wurtzite aluminium arsenide by HSE06@PBE -> computed Eg 2.4 eV; vs observed: AlAs (F-43m): band gap 2.17 eV (300 K, indirect)
B4As3Sb [Cm], (001) in-plane biaxial strain of -3% by PBEsol -> computed Eg 0.4 eV
ZrTi2SnS8 (zirconium titanium tin sulfide) [P2] by rev-vdW-DF2 -> computed Eg 0.0 eV
TeO3 (tellurium(VI) oxide) [R-3c] by PBEsol+SOC -> computed Eg 1.1 eV; vs observed: band gap 3.1 eV (reanalysis of a published diffuse reflectance spectrum)
rh-diindium trioxide by HSE06 -> computed Eg 2.4 eV; vs observed: optical gap 3.7 eV (corundum (α))
rhombohedral aluminium trifluoride by PBE0@PBE -> computed Eg 10.7 eV; vs observed: band gap 11.0 eV (approximate value)
VSiC2 [R3m] by PBE -> computed Eg 0.0 eV
AlGaBN3 [P3m1], at 12 gigapascals by WC -> computed Eg 2.8 eV
B2 AuCd [Pm-3m], +1% biaxial strain in the (110) plane, other dimensions held by revPBE -> computed Eg 0.0 eV
CdZnV2O7 [C2] by HSE03 -> computed Eg 3.4 eV
Ti-Ni-Al compound TiNiAl4 [Amm2], shear strain of +4.5% between the [100] and [001] directions by PBE -> computed Eg 0.0 eV
WMg6TeO12 [R-3] by PBEsol -> computed Eg 3.3 eV
BaO (baria) [P4/nmm] by HSE06 -> computed Eg 4.2 eV; vs observed: BaO (Fm-3m): band gap 4.2 eV (single crystal)
GeS, sheet, on the lattice of GeSe by HSE06 -> computed Eg 2.1 eV
ZrSe2 (zirconium(IV) selenide), free-standing 2D crystal by AM05 -> computed Eg 0.4 eV
Al-Cu compound Al2Cu [P-3m1], (0001) in-plane biaxial strain of -1.2% by RPBE -> computed Eg 0.0 eV; vs observed: unstrained Al2Cu (Al2Cu type, I4/mcm): band gap 0 eV (a metal, no gap)
IrCoNi2Si4 (iridium cobalt nickel silicide) [Pm], in the IrPtNi2Si4 lattice by BLYP -> computed Eg 0.0 eV
VAlO3 (vanadium aluminum oxide) [R-3], (0001) in-plane biaxial strain of -4.5% by optB86b-vdW -> computed Eg 0.0 eV
LiInO2 (lithium indate) [P4/mmm] by SCAN -> computed Eg 0.0 eV; vs observed: LiInO2 (tetragonal, I41/amd): band gap 4.0 eV (powder, UV-vis diffuse reflectance)
ScAl3C3 (scandium aluminum carbide) [P63/mmc] by HSEsol -> computed Eg 0.7 eV
TiWNi2 [P4/mmm] by WC -> computed Eg 0.0 eV
AlIn4PSb4 [P4mm], at 4 gigapascals by RPBE -> computed Eg 0.0 eV
Nb4Hf3C3N4 [Cm], uniaxially strained by -1% along [010] by r2SCAN -> computed Eg 0.0 eV
Nb-Re compound NbRe2 [P-3m1] by revPBE -> computed Eg 0.0 eV
Na3InF6 (sodium hexafluoroindate) [Fm-3m], at 10 gigapascals by r2SCAN -> computed Eg 6.0 eV
chalcopyrite zinc germanium diphosphide, uniaxially strained by +0.5% along [001] by HSE06@PBE -> computed Eg 1.9 eV; vs observed: unstrained ZnGeP2 (chalcopyrite, I-42d): band gap 2.2 eV (298 K)
GePb2O6 [C2] by PBEsol -> computed Eg 0.3 eV
LiCuO4 (lithium copper oxide) [Amm2], in the AgCuO4 lattice by PBE -> computed Eg 0.0 eV
RuTiZrSr3O9 [P3m1], uniaxially strained by -1.6% along [0001] by HSE06 (remark: doubtful: the run may have ended in a false, metastable or unconverged electronic or spin state) -> computed Eg 0.0 eV
CdLi2GeO4 [C2/m] by PBE+D3(BJ) -> computed Eg 1.9 eV
TaVMoO8 (tantalum vanadium molybdenum oxide) [Cm], uniaxially strained by +1% along [001] by r2SCAN+rVV10 -> computed Eg 1.4 eV
Ca4PBiO [I4mm], (100) in-plane biaxial strain of +1% by optB88-vdW -> computed Eg 1.1 eV